DFT results

| Crystal | Space group | System | observed | Theory | Remark | Result |
|---|---|---|---|---|---|---|
| hexagonal germanium monotelluride | P63/mmc, hexagonal | using the SnTe cell parameters | GeTe (R3m): hole mass = 0.3 m_e (2e+20 carriers per cm³, density-of-states) | optB86b-vdW | doubtful | harmonic mean of the directional hole effective masses 0.180 mₑ |
| orthorhombic calcium carbonate | Pnma, orthorhombic | under biaxial strain of -1.6% in the (001) plane | - | r2SCAN meta-GGA | - | harmonic mean of the directional hole effective masses 2.715 mₑ; strain energy 1.782 meV/atom; ⟨σ_∥⟩ (tension positive) -1.397 GPa |
| zinc-blende GaAs | F-43m | +1.5% shear strain between [110] and [001] | unstrained GaAs (zinc blende, F-43m): hole mass = 0.5 m_e | DFT-LDA | - | harmonic mean of the directional hole effective masses 0.063 mₑ; strain energy 0.887 meV/atom; shearing stress (τ) 0.840 GPa |
| orthorhombic ordered Ge0.75Si0.25O2 | Cmmm, orthorhombic | - | - | AM05 | - | harmonic mean of the directional hole effective masses 1.341 mₑ |
| KAuS | Cmcm | -1.6% uniaxial strain along [001] | - | AM05 | - | harmonic mean of the directional hole effective masses 0.876 mₑ |
| orthorhombic tin bismuth tantalum oxide (Sn2BiTaO6) | Pmm2, orthorhombic | - | - | r2SCAN+rVV10 | doubtful | harmonic mean of the directional hole effective masses 0.767 mₑ |
| rhombohedral ordered Cd0.5Zn0.5Te | R3m, rhombohedral | under biaxial strain of -3.6% in the (0001) plane | - | WC | - | harmonic mean of the directional hole effective masses 0.139 mₑ |
| trigonal ordered Sc0.25Ga0.25Al0.5N | P3m1, trigonal | - | - | DFT (PBEsol) | - | harmonic mean of the directional hole effective masses 0.703 mₑ; VRH shear modulus G 73.84 GPa; E_Hill 194.7 GPa; C11 311.4 GPa; C12 119.8 GPa |
| monoclinic Al2Ga2SiO8 | Cm, monoclinic | under biaxial strain of -0.75% in the (001) plane | - | mBJ | - | harmonic mean of the directional hole effective masses 4.325 mₑ |
| NaLaTi2O6 | P4/mmm | - | - | DFT (PBE) | doubtful | harmonic mean of the directional hole effective masses 1.436 mₑ |
| TiSiO4 | F-43m | - | - | SCAN | doubtful | harmonic mean of the directional hole effective masses 1.661 mₑ |
| CdI2-type tin(IV) selenide | - | - | - | PBE+D3(BJ) | - | harmonic mean of the directional hole effective masses 0.506 mₑ |
| α-lithium metaborate | - | (001) plane strained biaxially by -1.5%, remaining dimensions unchanged | - | r2SCAN meta-GGA | - | harmonic mean of the directional hole effective masses 2.114 mₑ |
| ScAl3B2N6 | Cm | - | - | DFT (PBEsol) | doubtful | harmonic mean of the directional hole effective masses 1.068 mₑ |
| KLaHf2O6 | P4/mmm | - | - | DFT (PBEsol) | doubtful | harmonic mean of the directional hole effective masses 1.557 mₑ |
| orthorhombic Hf3SiO8 | Immm, orthorhombic | under biaxial strain of -0.75% in the (100) plane | - | r2SCAN meta-GGA | - | harmonic mean of the directional hole effective masses 1.682 mₑ; strain energy 1.864 meV/atom; ⟨σ_∥⟩ (tension positive) -3.284 GPa |
| rhombohedral ordered LiTa0.5Nb0.5O3 | R3, rhombohedral | - | - | DFT (PBEsol) | - | harmonic mean of the directional hole effective masses 1.757 mₑ |
| orthorhombic ordered Hf0.25Ti0.75O2 | Cmmm, orthorhombic | (010) plane strained biaxially by +4.5%, remaining dimensions unchanged | - | GFN1-xTB (tight binding) | - | harmonic mean of the directional hole effective masses 0.839 mₑ; strain energy 40.08 meV/atom; ⟨σ_∥⟩ (tension positive) 12.90 GPa |
| tetragonal lutetium zinc aluminum carbide (LuZnAlC2) | P-4m2, tetragonal | - | - | optB88-vdW | - | harmonic mean of the directional hole effective masses 0.567 mₑ |
| tetragonal sodium niobium oxide (Na3NbO8) | I-42m, tetragonal | - | - | r2SCAN meta-GGA | doubtful | harmonic mean of the directional hole effective masses 4.863 mₑ |
| tetragonal ordered Ge0.5Si2.5N4 | I-4, tetragonal | under biaxial strain of +1.6% in the (001) plane | - | DFT (PBEsol) | doubtful | harmonic mean of the directional hole effective masses 1.323 mₑ |
| trigonal ordered MoS0.25Se1.75 | P3m1, trigonal | under biaxial strain of +0.8% in the (0001) plane | - | GFN1-xTB (tight binding) | doubtful: it relaxed to a cell whose proportions differ from the given one's by over 8% | harmonic mean of the directional hole effective masses 1.388 mₑ; strain energy 1.262 meV/atom; ⟨σ_∥⟩ (tension positive) 1.233 GPa |
| rhombohedral barium tin sulfide (BaSnS2) | R-3m, rhombohedral | - | - | DFT (PBEsol) | doubtful | harmonic mean of the directional hole effective masses 0.558 mₑ |
| monoclinic Si8CGe7 | C2, monoclinic | under biaxial strain of +1.5% in the (001) plane | - | GFN1-xTB (tight binding) | - | harmonic mean of the directional hole effective masses 0.290 mₑ; strain energy 4.373 meV/atom; ⟨σ_∥⟩ (tension positive) 2.170 GPa |
| cubic SrTiO3 | Pm-3m | -3% uniaxial strain along [111] | - | DFT (PBE) | - | harmonic mean of the directional hole effective masses 1.186 mₑ; strain energy 9.933 meV/atom; uniaxial normal stress (compression negative) -8.547 GPa |
| InGa3Se4 | P3m1 | - | - | DFT-LDA | - | harmonic mean of the directional hole effective masses 0.121 mₑ |
| orthorhombic KCO2 | Pbam, orthorhombic | under +4.5% shear between [010] and [001] | - | DFT (PBE) | doubtful | harmonic mean of the directional hole effective masses 3.005 mₑ |
| monoclinic sodium antimonide (NaSb) | P21/c, monoclinic | - | - | DFT (PBE) | - | harmonic mean of the directional hole effective masses 0.625 mₑ |
| rhombohedral lead zinc sulfide (PbZnS2) | R3m, rhombohedral | - | - | DFT (PBE) | - | harmonic mean of the directional hole effective masses 0.639 mₑ |
| rhombohedral molybdenum(IV) sulfide | - | under +1.5% shear between [0001] and [11-20] | unstrained MoS2 (2H, P63/mmc): hole mass = 0.8 m_e (in the basal plane, 20 K, ARPES) | vdW-DF-cx | doubtful: the differences between the cells may be largely numerical noise or rounding | harmonic mean of the directional hole effective masses 0.687 mₑ |
| trigonal thallium indium phosphide (TlIn2P3) | P3m1, trigonal | - | - | r2SCAN meta-GGA | - | harmonic mean of the directional hole effective masses 0.073 mₑ |
| GeSiO4 | C2221 | - | - | DFT (PBEsol) | - | harmonic mean of the directional hole effective masses 2.542 mₑ |